Simulation summary

* Ti3Sn (Pm-3m), +1.6% biaxial strain in the (001) plane, other dimensions held: HSE06 hybrid DFT mean Fermi velocity 2.248 10⁵ m/s, energy relative to the unstrained cell 7.473 meV/atom, mean in-plane stress, positive in tension 3.928 GPa
* C6H2B2Cl2S4 (No. 2), pressure: 2 GPa: r2SCAN+D3(BJ) computed smallest direct gap 2.979 eV
* Hf5C4As (No. 71): HISS volume 13.8 Å³/atom
* AgAlGeS4 (I-4): HSE06 hybrid DFT onset of strong absorption (10 per μm) 3.583 eV, reflectance at 589 nm 18.99 %, refractive index at 589 nm 2.545, extinction coefficient at 589 nm 0.000, refractive index at 193 nm 2.832, extinction coefficient at 193 nm 1.915
* CuFeBr2I2 (No. 1), +1% isotropic strain within the (001) plane: GGA-PBEsol mean electron effective mass 3.99 m_e
* CaTlO3 (Pm-3m): optB88-vdW (remark: without LO-TO splitting) highest zone-center phonon frequency 661 cm-1
* AgAlTiTe4 (I-4): BEEF-vdW volume 34.3 Å³/atom
* Y6IrO12 (No. 148), uniaxial [0001] strain of +4.5%: GGA-PBEsol (remark: doubtful) mean electron effective mass 1.77 m_e
* C13H11Br2N2Sb (No. 8): HSE06 hybrid DFT volume 14.9 Å³/atom; vs measured: volume = 12.23 Å³/atom (120 K, diffraction)
* Pt6Pd5Si (No. 65): HSE06 hybrid DFT computed band gap 0.00 eV
* PbH3F (No. 62): HSE06+D3 density 4.638 g/cm³, mean distance to the nearest neighbour 1.841 Å, lattice constant a 8.437 Å, lattice constant b 8.134 Å, lattice constant c 4.783 Å, mean distance from the Pb site to its 3 nearest neighbours 1.729 Å
* Hf5Se3S (No. 8), in the Ti5Se3S lattice: DFT-LDA density of states within about 0.2 eV of the Fermi level 0.471 states/eV per atom
* Br3F (No. 36), pressure: 4 GPa: rev-vdW-DF2 volume 22.5 Å³/atom
* WNb6 (No. 139): r2SCAN meta-GGA lattice constant a 3.271 Å, lattice constant c 23.06 Å, density 9.981 g/cm³, mean distance to the nearest neighbour 2.828 Å
* Lu8O8H7F (No. 160): HSE06 hybrid DFT computed smallest direct gap 4.330 eV, hole mass (harmonic mean over directions) 1.105 m_e
* barium metasilicate (No. 19), pressure: 3 GPa: r2SCAN meta-GGA hole mass (harmonic mean over directions) 6.566 m_e